Relaxed structures from a DFT study of Ag on In's site in In2O3 (Ia-3)

They can include metastable forms and reference structures, such as a clean host or a free molecule. Learned potentials proposed many of the starting structures, and made any amorphous part.

The host's own cell (In2O3), relaxed in HSE06 with the lattice held:
{"group": "Ia-3", "cell": {"a": 10.157}, "sites": [["In", "8b", 0.25, 0.25, 0.25], ["In", "24d", 0, 0.25, 0.4661], ["O", "48e", 0.1101, 0.1544, 0.6177]]}

The host's own cell (In2O3), relaxed in DD-RSH-CAM with the lattice held:
{"group": "Ia-3", "cell": {"a": 10.157}, "sites": [["In", "8b", 0.25, 0.25, 0.25], ["In", "24d", 0, 0.25, 0.4658], ["O", "48e", 0.1109, 0.1544, 0.6171]]}

A periodic cell (1 Ag, 31 In and 48 O atoms, charge +2), relaxed in DD-RSH-CAM with forces of up to 0.12 eV/Å left:
80
Lattice="0 0 -10.1568 0 10.1568 0 10.1568 0 0" pbc="T T T"
In 5.066 5.073 -10.155
In 7.63 7.259 -10.155
O 3.815 1.476 -9.479
O 6.477 3.739 -9.167
O 1.39 6.465 -9.163
O 8.783 8.805 -9.176
O 9.181 1.418 -8.813
O 0.939 3.702 -8.817
O 6.008 6.528 -8.823
O 6.428 0.967 -8.735
O 3.705 4.058 -8.73
O 8.774 6.048 -8.731
O 4.009 8.925 -8.654
O 1.375 9.217 -8.683
In 5.114 2.538 -7.949
In 10.12 7.58 -7.93
In 2.179 5.072 -7.612
In 7.253 5.072 -7.612
Ag 2.72 10.15 -7.613
In 7.987 10.15 -7.612
In 10.12 2.563 -7.295
In 5.114 7.606 -7.276
O 4.009 1.218 -6.572
O 1.375 0.926 -6.542
O 8.774 4.096 -6.494
O 3.706 6.086 -6.494
O 6.428 9.176 -6.49
O 6.008 3.616 -6.401
O 0.939 6.441 -6.407
O 9.18 8.726 -6.412
O 1.391 3.678 -6.062
O 6.477 6.404 -6.057
O 8.784 1.338 -6.048
O 3.814 8.668 -5.746
In 5.179 0.057 -5.052
In 2.524 2.178 -5.068
In 7.63 2.884 -5.07
In 10.116 5.042 -5.065
In 5.066 5.071 -5.07
In 7.616 7.934 -5.063
In 10.142 10.119 -5.054
In 2.442 7.146 -5.014
O 6.524 1.361 -4.096
O 3.653 3.714 -4.124
O 8.726 6.409 -4.092
O 1.415 8.774 -4.097
O 3.751 0.976 -3.7
O 0.982 1.381 -3.747
O 9.169 3.641 -3.728
O 6.41 4.1 -3.664
O 4.08 6.474 -3.722
O 6.059 8.738 -3.719
O 8.808 9.166 -3.651
O 1.301 6 -3.63
In 5.079 2.55 -2.868
In 10.139 7.612 -2.861
In 2.878 5.072 -2.534
In 7.94 5.072 -2.534
In 7.292 10.15 -2.534
In 2.221 10.15 -2.534
In 10.139 2.532 -2.207
In 5.079 7.594 -2.2
O 8.809 0.978 -1.417
O 1.301 4.143 -1.438
O 6.41 6.043 -1.404
O 3.751 9.168 -1.369
O 6.059 1.405 -1.348
O 4.08 3.67 -1.347
O 9.169 6.503 -1.34
O 0.982 8.762 -1.321
O 1.416 1.37 -0.971
O 8.725 3.735 -0.976
O 6.523 8.782 -0.971
O 3.653 6.429 -0.945
In 2.442 2.998 -0.054
In 10.142 0.025 -0.014
In 7.616 2.209 -0.005
In 10.115 5.101 -0.003
In 2.524 7.965 0
In 5.179 10.086 -0.016
